Simulation summary

Q: What does PBEsol give for NiAs-type SnCu (-2% uniaxial strain along [0001])?
A: The density of states N(E) averaged over approximately E_F ± 0.2 eV is 0.322 states/eV per atom, the Fermi-surface average of v_F is 11.76 10⁵ m/s, the orientationally averaged unscreened plasma frequency is 8.319 eV, the basal-plane Drude plasma energy ħω_p is 8.618 eV, the ħω_p,c is 7.685 eV and the mean ρ_0 × λ over crystal directions is 8.836 10⁻¹⁶ Ω m².

Task: estimate the WC result for ordered Sn₀.₇₅Si₀.₂₅C (space group P-43m, cubic).
Answer: directionally averaged hole effective mass (harmonic mean) 0.504 m0

Task: estimate the PBEsol result for YRh₃C (space group Pm-3m, cubic) (remark: without LO-TO splitting).
Answer: highest phonon wavenumber at q = 0 (without LO–TO splitting) 384 cm⁻¹

Task: estimate the r²SCAN result for rhombohedral BaTiO3 (space group R3m) (+1% biaxial strain in the (0001) plane).
Answer: (0001) out-of-plane strain -0.256 %

Task: estimate the PBEsol result for ZrTa₂C₃ (space group I4/mmm, tetragonal).
Answer: room-temperature resistivity 19.0 μΩ cm

Task: estimate the PBEsol+D3(BJ) result for CaMg₂As₂ (space group P-3m1, trigonal).
Answer: directionally averaged hole effective mass (harmonic mean) 0.227 m0

Q: What does EAM (force field) give for D022 TaAl3 (space group I4/mmm)?
A: The mean atomic volume is 16.8 Å^3/atom.
Measurements on TaAl3 (I4/mmm) find a volume of 15.75 Å³/atom (293 K, diffraction).

Q: What does PBEsol give for Ca₂ZnN₂ (space group I4/mmm, tetragonal) (at 4 GPa)?
A: The wavenumber of the lowest-lying optical phonon at the Brillouin zone centre (negative if imaginary) is 163.8 cm⁻¹, the orientation-averaged phonon thermal conductivity at 300 K is 15.52 W/(m K), the lattice thermal conductivity perpendicular to the c axis at 300 K is 13.92 W/(m K), the lattice thermal conductivity in the c direction at 300 K is 18.71 W/(m K) and the κ_l,avg (300 K, no isotope scattering) is 16.72 W/(m K).

Task: estimate the r²SCAN result for RbW (space group Pm-3m, cubic) (remark: doubtful: it includes the strain energy of another functional's geometry).
Answer: ΔE_mix vs. Im-3m Rb and Im-3m W 3821 meV atom⁻¹

Task: estimate the PBEsol result for TiTaW₂ (space group P4mm, tetragonal).
Answer: bulk modulus B_0 220 GPa

Q: What does revPBE give for gamma TiAl (-1.5% biaxial strain in the (001) plane)?
A: The mean atomic volume is 16.3 Å^3/atom.

Q: What does LDA give for cubic SrCl₂ (-0.5% biaxial strain in the (110) plane)?
A: The calculated minimum direct energy gap is 5.117 eV.
Experiment gives unstrained SrCl2 (Fm-3m) a band gap of 7.5 eV.